Simulation summary

We ran MACE-MPA-0 (machine-learned potential) on FePd2Pt (space group #69) and found that its highest zone-centre vibration of the computed cell is 222.1 cm⁻¹.

We ran r2SCAN on AlSiCN (space group #156) (-1.2% isotropic strain within the (0001) plane) and found that its lattice constant a is 3.054 Å, its lattice constant c is 5.043 Å, its density is 3.306 g/cm³, its mean distance to the nearest neighbour is 1.838 Å, its shortest distance from C to its first shell of neighbours is 1.853 Å and its longest distance from C to its first shell of neighbours is 1.998 Å.

We ran r2SCAN on BaPtInSn2 (space group Imm2) and found that its formation energy is -0.73 eV per atom.

We ran MS2 on RbRhS2 (space group R-3m) (remark: doubtful: it includes the strain energy of another functional's geometry) and found that its formation energy is -0.84 eV per atom.

We ran r2SCAN on In4BP3Sb2 (space group #8) and found that its volume is 25.7 Å³ per atom.

When TiSiC2 (space group P3m1) is calculated with DSH, the calculated smallest direct gap is 1.924 eV.

When zirconium germanate (ZrGeO4) (space group #141) is calculated with r2SCAN, the highest zone-centre vibration of the computed cell is 905.3 cm⁻¹.

When NbNi2Si2 (space group #139) is calculated with HSE06, the density of states within about 0.2 eV of the Fermi level is 0.289 states/eV per atom.

When MgAl2Se4 (space group I-42m) (-1.5% biaxial strain in the (001) plane) is calculated with r2SCAN (remark: without LO-TO splitting), the highest zone-center phonon is 429 cm⁻¹.

We ran LDA on barium tritelluride (BaTe3) (space group #113) and found that its volume is 32.1 Å³ per atom.

We ran r2SCAN on MgAl2O4 spinel (space group Fd-3m) (+0.8% uniaxial strain along [110]) and found that its energy relative to the unstrained cell is 0.477 meV/atom and its uniaxial stress, positive in tension is 2.256 GPa.

When Li2CaTiO4 (space group #121) is calculated with r2SCAN, the hole mass (harmonic mean over directions) is 3.070 m_e.

When hexagonal molybdenum phosphide (-1.5% isotropic strain within the (11-20) plane) is calculated with HSE03 (remark: without LO-TO splitting), the highest zone-center phonon is 435 cm⁻¹. Experiment gives unstrained MoP (P-6m2) a highest zone-centre phonon of 409 cm⁻¹ (single crystal, Raman at room temperature).

We ran r2SCAN on Sr2ScBiO6 (space group #148) and found that its volume is 13.8 Å³ per atom.

When Zr2Zn2Al3In (space group #69) is calculated with r2SCAN, the formation energy is -0.45 eV per atom.

We ran r2SCAN on NaAuSrSe2 (space group #13) (remark: without LO-TO splitting) and found that its highest zone-center phonon is 236 cm⁻¹.